Zr2Sn2S5Se3 (Cm), P substituting for S (site 2 of 3), 1 in 10; LAK; computed maximum gap around the Fermi energy 0.233 eV; computed energy gap between occupied and unoccupied states 0.000 eV
YGe2NbO8 (I-4); DFT-PBE; computed maximum gap around the Fermi energy 2.855 eV; computed energy gap between occupied and unoccupied states 2.855 eV
Al4As3Sb (R3m, no. 160); HSE06@PBE; computed maximum gap around the Fermi energy 1.275 eV; computed energy gap between occupied and unoccupied states 1.275 eV
Mo2SSe2Te (P3m1, no. 156), bromine atom occupying a selenium lattice site (site 1 of 2), substituted fraction x = 1/8; PBE+D3(BJ); computed maximum gap around the Fermi energy 0.456 eV; computed energy gap between occupied and unoccupied states 0.000 eV
GeSi2Sn3 (P3m1, no. 156), neutral germanium antisite on the silicon site (next to 4 Sn), supercell of 24 atoms; DFT-HSE06; computed maximum gap around the Fermi energy 0.384 eV; computed energy gap between occupied and unoccupied states 0.384 eV
HZO (I4_1/a, no. 88), neutral interstitial lithium atom, supercell of 24 atoms; r2SCAN+rVV10; computed maximum gap around the Fermi energy 3.789 eV; computed energy gap between occupied and unoccupied states 0.393 eV
AlN2Sc (Pmn2_1, no. 31), neutral vacant scandium site, supercell of 32 atoms; DFT-HSE06; computed maximum gap around the Fermi energy 1.734 eV; computed energy gap between occupied and unoccupied states 0.824 eV; total spin moment per cell 3 μ_B; highest spin moment of any atom 0.588 μ_B
Ge3N8Si3 (Pm, no. 6), boron atom occupying a silicon lattice site (site 1 of 3), substituted fraction x = 1/6; DFT-PBE; computed maximum gap around the Fermi energy 3.384 eV; computed energy gap between occupied and unoccupied states 0.000 eV
LiSbSe2 (P2_1/m, no. 11); DFT-HSE06; computed maximum gap around the Fermi energy 0.326 eV; computed energy gap between occupied and unoccupied states 0.326 eV
yttrium niobate (P2/c, no. 13); DFT-PBEsol; computed maximum gap around the Fermi energy 3.394 eV; computed energy gap between occupied and unoccupied states 3.394 eV; vs measured: YNbO4 (C2/c): band gap = 4.1 eV (powder, absorption edge and luminescence excitation)
MgZn2O3 (Cmc21); DFT-HSE06; computed maximum gap around the Fermi energy 3.199 eV; computed energy gap between occupied and unoccupied states 3.199 eV; vs measured: MgZn2O3 (alloy, P63mc): band gap = 3.99 eV (film, optical transmission)
Mo2SSe2Te5W2 (Cm, no. 8), neutral interstitial fluorine atom, supercell of 24 atoms; DFT (LDA); computed maximum gap around the Fermi energy 0.609 eV; computed energy gap between occupied and unoccupied states 0.000 eV
BiBr2SbSe2 (P2_1/m, no. 11); vdW-DF; computed maximum gap around the Fermi energy 1.352 eV; computed energy gap between occupied and unoccupied states 1.352 eV
coesite (SiO2) (C2/c); DFT (LDA); computed maximum gap around the Fermi energy 5.395 eV; computed energy gap between occupied and unoccupied states 5.395 eV; vs measured: SiO2 (amorphous, fused silica): band gap = 9.0 eV (298 K)
Ruddlesden–Popper Sr3Ti2O7 (I4/mmm), La substituting for Sr (12-fold site), 1 in 12; DFT-PBEsol (remark: doubtful: the moment doesn't fit the electron count, so bands are partly filled on this k-mesh); computed maximum gap around the Fermi energy 2.108 eV; computed energy gap between occupied and unoccupied states 0.000 eV; vs measured: undoped Sr3Ti2O7 (layered perovskite, I4/mmm): band gap = 3.2 eV
MoS4W (R3m, no. 160); PBE+D3(BJ); computed maximum gap around the Fermi energy 0.801 eV; computed energy gap between occupied and unoccupied states 0.801 eV; vs measured: Mo0.5W0.5S2 (R3m): optical gap = 1.87 eV (nanostructure, 1 layer, 295 K, reflectance contrast)
CsAlH4 (Pnma), Ge substituting for Al, 1 in 4; DFT-PBE; computed maximum gap around the Fermi energy 3.114 eV; computed energy gap between occupied and unoccupied states 0.000 eV
MgSSeZn (Pmm2, no. 25); DFT-PBE; computed maximum gap around the Fermi energy 1.971 eV; computed energy gap between occupied and unoccupied states 1.971 eV
GaS, neutral S-on-Ga antisite in a sheet, 36-atom cell; HSE06@PBE; computed maximum gap around the Fermi energy 1.724 eV; computed energy gap between occupied and unoccupied states 0.746 eV; total spin moment per cell 1 μ_B; highest spin moment of any atom 0.262 μ_B
Bi2O8TiW (C2, no. 5), nitrogen atom occupying an oxygen lattice site (site 4 of 4), 12.5% N doping; SCAN (remark: doubtful); computed maximum gap around the Fermi energy 1.244 eV
2H-SiC (P63mc); DFT (LDA); computed maximum gap around the Fermi energy 2.170 eV; computed energy gap between occupied and unoccupied states 2.170 eV; vs measured: band gap = 3.3 eV (2H)
Mo3S4Se2, iodine atom occupying a sulfur lattice site (site 3 of 4) in a sheet, substituted fraction x = 1/12; PBE0@PBE (remark: doubtful); computed maximum gap around the Fermi energy 1.380 eV
GeHg4Se8Sn (C2, no. 5); HSE06@PBE; computed maximum gap around the Fermi energy 1.012 eV; computed energy gap between occupied and unoccupied states 1.012 eV
Al3InP4 (I-42m, no. 121), neutral indium antisite on the aluminum site (site 2 of 2), supercell of 32 atoms; RPBE; computed maximum gap around the Fermi energy 1.682 eV; computed energy gap between occupied and unoccupied states 1.682 eV